First-principles data

Formula	Space group	Case	Functional	Remark	Result	measured
Ag₂PbSnCl₆	R3	-	DFT-r2SCAN	doubtful	hole conductivity effective mass (directional harmonic mean) 1.637 m0	-
ScNbMoGa	P4mm	+0.5% biaxial strain in the (110) plane	DFT-HSE06	-	cell volume per atom 17.7 Å³/atom	-
SnPbGe₂Te₆	P312	-	rVV10	-	cell volume per atom 33.7 Å³/atom	-
Cs₂SnBr₂Cl₂I₂	Fmmm	-	DFT-r2SCAN	-	maximum zone-centre vibrational frequency of the computational cell 276.1 1/cm; excess enthalpy over a mechanical mixture of I4/mmm Cs₂SnBr₄I₂ and I4/mmm Cs₂SnCl₄I₂ 2.793 meV atom⁻¹	-
Lu4O4H3F	Pm	-	DFT-PBEsol	-	heat of formation -2.67 eV atom⁻¹	-
Hf₃V₃C₅N	P4/mmm	-	r²SCAN+D3(BJ)	-	cell volume per atom 10.7 Å³/atom	-
NbMo2Ru9	P-3m1	-	r²SCAN+rVV10	-	cell volume per atom 14.1 Å³/atom	-
KPtO₆I	P312	-	DFT-PBEsol	-	conduction-band effective mass 1.23 m0	-
Cr3W5	Im-3m	-	PET-OMat-S (machine-learned potential)	-	modulus of rigidity (Hill average) 126.2 GPa; E_Hill 327.5 GPa; second-order elastic constant C11 462.4 GPa; second-order elastic constant C12 173.6 GPa; second-order elastic constant C44 115.3 GPa; polycrystalline Poisson's ratio ν (Hill average) 0.298	-
SnPb2SSeTe	Amm2	-	DFT-r2SCAN	-	conduction-band effective mass 0.38 m0	-
NaAgPo	P4/nmm	-	PET-MAD-S 1.6 (machine-learned potential)	-	heat of formation -0.51 eV atom⁻¹	-
ZrTe	P6̄m2	+1.5% uniaxial strain along [11-20]	DFT-HSE06	-	calculated bandgap 0.00 eV	-
Au₂HgSnTe₄	I4̄2m	-	r²SCAN+SOC	-	calculated bandgap 0.00 eV	-
Ti₄TaAg₃Al₂	P4mm	-	DFT-PBEsol	-	density of states within about 0.2 eV of the Fermi energy 1.023 states/eV per atom; modulus of rigidity (Hill average) 54.31 GPa; E_Hill 143.6 GPa; second-order elastic constant C11 190.7 GPa; second-order elastic constant C12 99.87 GPa; second-order elastic constant C13 110.8 GPa	-
Ba₂RuInO₆	Fm3̄m	+1.5% biaxial strain in the (111) plane, other dimensions held	SevenNet-0 (machine-learned potential)	not the ground state	lowest optical-branch frequency at the BZ center (negative for an imaginary mode) -55.67 1/cm	-
TaV₄Mo₃	P4/mmm	-	PET-OMat-S (machine-learned potential)	-	heat of formation -0.07 eV atom⁻¹	-
TaNbP₂	Pmm2	+0.75% biaxial strain in the (010) plane	HSE12s	-	cell volume per atom 15.7 Å³/atom	-
HfPt₂S₃Se₃	P3m1	-	r²SCAN+D3(BJ)	-	lattice parameter a 3.637 Å; unit cell dimension c 16.50 Å; theoretical density 7.918 g cm⁻³; average nearest-neighbor distance 2.497 Å	-
Zr₂Ta₂SiGe	Imma	-	DFT-PBEsol	-	cell volume per atom 18.0 Å³/atom	-
SrLa₂S₂F₄	I4/mmm	-0.5% biaxial strain in the (001) plane	PET-MAD-S 1.6 (machine-learned potential)	without LO-TO splitting	highest-frequency Γ mode without LO–TO splitting 374 1/cm	-
Si₂CN₄	Aea2	+1% biaxial strain in the (001) plane	GFN1-xTB (tight binding)	-	energy relative to the unstrained structure 2.889 meV atom⁻¹; average in-plane stress (tensile positive) 3.216 GPa	-
Y₆InBiO₂	Fm3̄m	+0.5% uniaxial strain along [110]	DFT-HSE06	-	density of states within about 0.2 eV of the Fermi energy 0.803 states/eV per atom; energy relative to the unstrained structure 0.134 meV atom⁻¹; uniaxial tensile stress (negative in compression) 0.334 GPa	-
Cs₂AgAuTe₂	P6̄m2	+1% uniaxial strain along [0001]	DFT (LDA)	-	cell volume per atom 34.5 Å³/atom	-
Pd₆Ge₂S	P6̄2m	-	DFT-r2SCAN	-	lattice parameter a 6.871 Å; theoretical density 10.07 g cm⁻³; average nearest-neighbor distance 2.540 Å	-
delta′-NbN	P6₃/mmc	+1.6% uniaxial strain along [0001]	LDA (VWN)	-	density of states within about 0.2 eV of the Fermi energy 0.211 states/eV per atom; Fermi-surface average of v_F 4.098 10⁵ m/s	-
SiO2	Cc	+1.6% biaxial strain in the (010) plane, other dimensions held	HISS	-	calculated bandgap 8.41 eV	unstrained SiO2 (phase not stated): band gap 9.1 eV (298 K)
GeSi₆C₇	I4̄m2	-	DFT-HSE06	-	calculated bandgap 2.24 eV	-
Sc₃PtNi₂	P4/mmm	-	DFT-PBEsol	-	room-temperature resistivity 10.8 micro-ohm cm	-
AcLaTl₂Se₄	P2/m	-	HSE12s	doubtful	conduction-band effective mass 0.77 m0	-
Y₂CuGa	Fm3̄m	-	HISS	-	B_0 72 GPa	-
GaAl₂P₃	C222	-	DFT-HSE06	doubtful: it includes the strain energy of another functional's geometry	heat of formation -0.65 eV atom⁻¹	-
orthorhombic CuGeO3	Pmma	-	r²SCAN+D3(BJ)	not the ground state	cell volume per atom 11.7 Å³/atom	volume 11.95 Å³/atom (diffraction)